Simulation summary

GeSi$_{5}$C$_{5}$Sn (P3m1, trigonal), under 20 GPa pressure | BLYP | volume: 11.9 Å³ per atom
GePtO$_{4}$ (P2/m, monoclinic) | DFT-PBEsol | volume: 10.1 Å³ per atom
Rb$_{2}$SnCd$_{2}$Te$_{4}$ (C2/m, monoclinic) | DFT-HSE06 | volume: 37.1 Å³ per atom
LiO$_{2}$Cl (Cmcm, orthorhombic) | DFT (LDA) (remark: doubtful: it relaxed to a cell whose proportions differ from the given one's by over 8%) | volume: 12.4 Å³ per atom; vs measured: LiO2Cl (P42/ncm): volume = 14.35 Å³/atom (293 K, diffraction)
CaMg3C6 (Pm) | DFT-r2SCAN | volume: 13.6 Å³ per atom
Cu$_{6}$SnMoSe$_{4}$S$_{4}$ (Imm2, orthorhombic) | DFT-r2SCAN | volume: 21.0 Å³ per atom
Na$_{2}$AlH$_{5}$ (P4/mmm, tetragonal) | PBEsol+D3(BJ) | volume: 11.3 Å³ per atom
CaSrF$_{2}$ (R$\bar{3}$m, rhombohedral) | r²SCAN+rVV10 | volume: 22.0 Å³ per atom
V$_{2}$TaWGe$_{8}$ (P$\bar{1}$, triclinic) | DFT-PBEsol | volume: 14.8 Å³ per atom
CaRh$_{3}$InGe (P$\bar{6}$m2, hexagonal) | DFT-PBEsol | volume: 18.2 Å³ per atom
Ti$_{2}$Rh (I4/mmm, tetragonal) | DFT-HSE06 | volume: 15.1 Å³ per atom
La6As3P (Cm), +1% uniaxial strain along [100] | DFT-HSE06 | volume: 33.5 Å³ per atom